First-principles data

Task: estimate the DFT-LDA result for Al₇As₆Sb (R3m).
Answer: calculated band gap 0.64 eV

Task: estimate the HISS result for the scandium palladium silicide ScPd₂Si₂ (I4/mmm).
Answer: calculated band gap 0.00 eV

Task: estimate the HISS result for YAl2N3 (Cmc21) (on the lattice of InAl2N3).
Answer: calculated band gap 4.35 eV

Q: What does WC give for In₂TeSSe (Cc)?
A: The calculated band gap is 1.40 eV.

In experiments on unstrained Ca2InSbO6 (P21/c), the band gap is 4.5 eV (powder, diffuse reflectance).
Task: estimate the DFT (PBEsol) result for Ca₂InSbO₆ (C2/m) (biaxially strained by +0.8% in the (100) plane).
Answer: calculated band gap 2.12 eV

Task: estimate the WC result for VMoPtNi (Pmmm).
Answer: calculated band gap 0.00 eV

Experimentally, Bi2Te3 (trigonal, R-3m) at ambient pressure has a band gap of 0.13 eV.
Q: What does M06-2X give for rhombohedral dibismuth tritelluride (at p = 1.5 GPa)?
A: The calculated band gap is 3.13 eV.

Task: estimate the LC-ωPBE result for KNa2CuO2 (I4/mmm).
Answer: calculated band gap 8.55 eV

Q: What does r2SCAN meta-GGA give for MoTi₅C₄Si₂ (P3m1)?
A: The calculated band gap is 0.00 eV.

Task: estimate the SCAN0 result for Cd2HgSe2Te (P3m1).
Answer: calculated band gap 1.03 eV

Task: estimate the HSE06 hybrid DFT result for the hafnium tantalum tungsten carbide HfTaW₂C₄ (Cmmm) (in the unit cell of HfTaNb₂C₄).
Answer: calculated band gap 0.00 eV

Task: estimate the r2SCAN meta-GGA result for FrRbSe₂S₂ (C2/m) (remark: doubtful: it relaxed to a cell whose proportions differ from the given one's by over 8%).
Answer: calculated band gap 0.00 eV

Task: estimate the HSE06 hybrid DFT result for Ta₂WCN₂ (Amm2).
Answer: calculated band gap 0.00 eV

Q: What does DFT (PBEsol) give for Au₂CdGeSe₂S₂ (P1)?
A: The calculated band gap is 1.10 eV.

Task: estimate the r2SCAN+SOC result for ordered Ge₀.₁₂₅Si₀.₈₇₅ (Cm) (in the unit cell of SnSi₇).
Answer: calculated band gap 0.80 eV

Task: estimate the OFR2 result for the tin platinum selenide SnPt₂Se₆ (P3̄m1) (biaxially strained by +1.5% in the (0001) plane).
Answer: calculated band gap 0.00 eV

Q: What does DFT-LDA give for In2Ga2PAs3 (P3m1) (at 2 GPa)?
A: The calculated band gap is 0.00 eV.

Task: estimate the LAK result for SrAsH (P2₁/m) ((010) plane strained biaxially by +1.6%, remaining dimensions unchanged).
Answer: calculated band gap 1.16 eV

Task: estimate the HISS+SOC result for Zn₂SnTe₃Se (Cm).
Answer: calculated band gap 0.74 eV

Task: estimate the r2SCANh result for LiNbO₂ (lithium niobite) (P6₃/mmc) (biaxially strained by +0.8% in the (112̄0) plane).
Answer: calculated band gap 2.30 eV

Task: estimate the r2SCAN+SOC result for ordered In₀.₅Al₀.₅As₀.₅Sb₀.₅ (P3m1).
Answer: calculated band gap 0.18 eV

In experiments on unstrained AlP (F-43m), the band gap is 2.45 eV (300 K, indirect absorption edge).
Task: estimate the HSEsol result for AlP (P42/mnm) (+1.5% uniaxial strain along [001]).
Answer: calculated band gap 2.24 eV

Q: What does evGW0@PBEsol give for ordered Ge₀.₅Si₀.₅C (P4̄m2)?
A: The calculated band gap is 2.30 eV.

Task: estimate the HSE06 hybrid DFT result for the W-Fe compound W₃Fe (Fm3̄m) (remark: not the ground state).
Answer: calculated band gap 0.00 eV